| Formula | Space group | System | observed | Functional | Remark | Result |
|---|---|---|---|---|---|---|
| Nb$_2$Se$_5$ | P2/m | pressurized to 2 GPa | - | CHGNet 0.3.0 (machine-learned potential) | - | enthalpy relative to the I4/mmm structure -302.5 meV/atom |
| cubic CsPbBr$_3$ | - | - | volume 40.45 Å³/atom (diffraction) | PET-OMAD-S (machine-learned potential) | - | volume 40.5 Å³/atom |
| SbScSe$_2$Te | R3m | in the unit cell of SbGaSe$_2$Te | - | PBE+D3(BJ) | - | hole mass (harmonic mean over directions) 0.333 m_e |
| HfNb$_4$C$_5$ | R$\bar{3}$m | +2.4% (0001) biaxial strain | - | r²SCAN+rVV10 | doubtful | density of states within about 0.2 eV of the Fermi level 0.219 states/eV per atom |
| Hg$_3$S$_2$Te | P3m1 | - | - | DFT (LDA) | - | bulk modulus 57 GPa |
| Li2CuO2 | Immm | - | ordered moment 0.92 μB (for Cu, very low temperature) | WC | doubtful: a missing or small moment may come from starting with too little spin, or none | density of states within about 0.2 eV of the Fermi level 0.654 states/eV per atom; largest spin moment on one atom 0.000 μB |
| BeCd$_2$HgSe$_4$ | Pmm2 | - | - | PET-OMat-S (machine-learned potential) | - | energy of formation -0.51 eV/atom |
| HfAlCSi | R3m | - | - | DFT-PBE | - | density 7.079 g/cm³; mean distance to the nearest neighbour 2.312 Å; lattice constant a 3.178 Å; lattice constant c 19.75 Å; mean distance from the Hf site to its 3 nearest neighbours 2.263 Å |
| LaBeSbO | P4/nmm | - | - | DFT-r2SCAN | - | theoretical smallest direct gap 0.733 eV |
| A15 Zr$_3$Sn | - | - | band gap 0 eV (A15, a metal, no gap) | LDA (VWN) | - | theoretical band gap 0.00 eV |
| Sb2S3 | - | sheet | - | optB88-vdW | - | hole mass (harmonic mean over directions) 1.623 m_e |
| Dy$_2$Cr$_3$Fe$_{14}$P$_3$ | R$\bar{3}$m | - | - | DFT-PBE | - | lattice constant a 9.060 Å; lattice constant c 12.93 Å |
| ordered Hf$_{0.5}$Zr$_{0.5}$O$_2$ | P$\bar{4}$m2 | +2% axial strain in the [110] direction | - | vdW-DF2 | - | energy relative to the unstrained cell 5.414 meV/atom; uniaxial stress, positive in tension 7.131 GPa |
| Y$_2$AgGa | P4/mmm | - | - | DFT-PBEsol | without LO-TO splitting | top optical phonon 157 cm-1 |
| TiPtSi$_2$ | P4/mmm | - | - | MACE-MPA-0 (machine-learned potential) | without LO-TO splitting | top optical phonon 231 cm-1 |
| TaWNbP$_3$ | P3m1 | - | - | DFT-PBE | - | density of states within about 0.2 eV of the Fermi level 0.353 states/eV per atom |
| ordered Cd$_{0.5}$Hg$_{0.5}$Te | P$\bar{4}$m2 | - | - | Stillinger-Weber (force field) | - | bulk modulus 42 GPa |
| Hf$_2$VCN$_2$ | Imm2 | -3% (010) biaxial strain | - | DFT-r2SCAN | not the ground state; doubtful | volume 10.5 Å³/atom |
| D8m Mo$_5$Si$_3$ | - | -0.5% (001) biaxial strain | unstrained Mo5Si3 (I4/mcm): volume 14.17 Å³/atom (diffraction) | AM05 | - | volume 14.0 Å³/atom |
| SnPbO$_2$ | P4mm | - | - | PBE+D3(BJ) | without LO-TO splitting | top optical phonon 429 cm-1 |
| Sn2Mo2Se3Te5 | P3m1 | - | - | rev-vdW-DF2 | - | density 6.933 g/cm³; mean distance to the nearest neighbour 2.802 Å; lattice constant a 3.617 Å; mean distance from the Sn site to its 6 nearest neighbours 2.905 Å |
| HfWO$_5$ | Pmn2$_1$ | -1% (100) biaxial strain | - | PW91 | - | theoretical smallest direct gap 0.852 eV |
| Ti3Mo3Si5 | Cm | - | - | DFT-PBEsol | - | energy of formation -0.13 eV/atom |
| LuYAg$_6$ | R$\bar{3}$m | - | - | DFT-PBE | - | density of states within about 0.2 eV of the Fermi level 0.557 states/eV per atom |
| bulk Janus 3R-MoSSe | - | +2% axial strain in the [11$\bar{2}$0] direction | - | rev-vdW-DF2 | - | volume 19.6 Å³/atom |
| ordered Na$_{0.75}$Li$_{0.25}$Br | P$\bar{4}$3m | - | - | PW91 | doubtful | hole mass (harmonic mean over directions) 1.843 m_e |
| Ni$_4$AuCuSn$_2$ | R$\bar{3}$m | +4.5% (0001) biaxial strain | - | DFT-PBEsol | - | strain normal to the (0001) plane -2.802 % |
| CaCdBiF | P4/nmm | - | - | optB88-vdW | - | volume 22.6 Å³/atom |
| rutile TiO$_2$ | - | - | volume 10.39 Å³/atom (diffraction) | MACE-MPA-0 (machine-learned potential) | - | volume 10.7 Å³/atom |
| ordered PbTi$_{0.5}$Zr$_{0.5}$O$_3$ | Amm2 | - | - | MACE-MPA-0 (machine-learned potential) | doubtful: it relaxed to a cell whose proportions differ from the given one's by over 8% | volume 14.9 Å³/atom |
| ordered Cd$_{0.5}$Hg$_{0.5}$Se$_{0.5}$Te$_{0.5}$ | R3m | - | - | RPBE | doubtful: it includes the strain energy of another functional's geometry | energy relative to the I-4m2 structure 5.97 meV/atom |
| tetragonal ZrO$_2$ | - | +1% axial strain in the [110] direction | - | DFT-PBEsol | - | energy relative to the unstrained cell 1.363 meV/atom; uniaxial stress, positive in tension 4.205 GPa |